- Ta8Zr3Nb in #12: PBEsol incompressibility 159 GPa
- TiRh2Sn in I4/mmm: PET-MAD-S 1.6 (machine-learned potential) incompressibility 174 GPa
- CsIrO2 in #164: PBEsol incompressibility 123 GPa
- HfZr3H8 in #139: PBEsol incompressibility 145 GPa
- ZrSn2S2Se4 in #156: MACE-MPA-0+D3(BJ) (machine-learned potential) incompressibility 31 GPa
- Ti6AgIn in #200: PBEsol incompressibility 124 GPa
- K2Ca2PAs in #99: PET-OMat-S (machine-learned potential) incompressibility 23 GPa
- Al2AsSb in #115: SCAN incompressibility 65 GPa
- Bi4As2Se3S in #8: PBEsol incompressibility 39 GPa
- HfAu5Al in #123: SevenNet-0 (machine-learned potential) (remark: doubtful: it relaxed to a cell whose proportions differ from the given one's by over 8%) incompressibility 114 GPa
- chromium disilicide in #70: rev-vdW-DF2 incompressibility 197 GPa [expt.: CrSi2 (P6222): bulk modulus 172 GPa (single crystal)]
- ZrRuAl in #189: PET-OMat-S (machine-learned potential) incompressibility 148 GPa
- LuHBrI in #186: rVV10 incompressibility 31 GPa
- W2VB4 in #71: HSE06 incompressibility 348 GPa
- TaTi3C2N2 in #187: PET-OMat-S (machine-learned potential) incompressibility 244 GPa
- Hf2TaTi3N6 in #155: SevenNet-l3i5 (machine-learned potential) incompressibility 300 GPa
- Rh4Ni in #71: HSE06 incompressibility 274 GPa
- Ca2Fe2OS2F2 in I4/mmm: PET-OMat-S (machine-learned potential) incompressibility 72 GPa
- GaAl5N6 in #157: PET-OMAD-S (machine-learned potential) incompressibility 192 GPa
- InGaAl2Sb4 in P-4m2: PET-OMAD-S (machine-learned potential) incompressibility 47 GPa
- AlNi2Cu3 in P6/mmm: HSE06 incompressibility 138 GPa
- TaNb4 in #87: HSE06 incompressibility 188 GPa
- LaMoN2 in #123: PET-OMat-S (machine-learned potential) incompressibility 177 GPa
- ZrGeSiN4 in #74: PBEsol incompressibility 224 GPa